Calculated properties

When BaNi₃Si (No. 129) is calculated with SevenNet-0 (machine-learned potential), the V/N is 18.0 Å3/atom. When NpRu2Si2 (I4/mmm) is calculated with PET-OMat-S (machine-learned potential), the V/N is 16.7 Å3/atom. Measurements on it find a volume of 16.33 Å³/atom (diffraction). We ran r2SCAN on CdS (No. 156) and found that its V/N is 25.5 Å3/atom. Measurements on CdS (F-43m) find a volume of 24.81 Å³/atom (diffraction). When Ni₂AgCu₂ (No. 107) is calculated with r2SCAN, the magnetic moment is 0.25 μB per atom. We ran SevenNet-l3i5 (machine-learned potential) on NaBa2Sr2B3N6 (Fmmm) (remark: without LO-TO splitting) and found that its ω_max(Γ) is 1667 cm-1. We ran r2SCAN on TiAlO3 (Pnma) (+3% uniaxial strain along [010]) and found that its magnetic moment is 0.20 μB per atom. When YBiO₂Se (No. 63) ((100) biaxial strain, ε = +1.2%) is calculated with PET-OMAD-S (machine-learned potential), the E(ε) − E(0) is 2.477 meV per atom and the mean in-plane stress (negative in compression) is 1.774 GPa. When SrCo₃B (No. 74) is calculated with PBEsol (remark: without LO-TO splitting), the ω_max(Γ) is 641 cm-1.